First-principles data

Task: estimate the rev-vdW-DF2 result for Mn₃Al₂Si₃O₁₂ garnet (remark: in its own antiferromagnetic order).
Answer: net moment 0.00 μB per atom

Q: What does LDA give for Sm2Mn3Sb4S12 (space group C2/m) (remark: 4f moments left out)?
A: The spin moment of Mn is 3.73 μB.

Q: What does revPBE give for cubic Co₂VGa (space group Fm3̄m, cubic)?
A: The volume is 12.2 Å³ per atom.
When it is measured, the volume is 12.08 Å³/atom (diffraction).

Task: estimate the QSGW with the vertex result for rock salt SrO (on the r2SCAN structure).
Answer: calculated least direct gap 6.63 eV
Measurements on SrO (Fm-3m) find a smallest direct gap of 5.79 eV (at X, at an unstated temperature, by optical measurements, on a single crystal).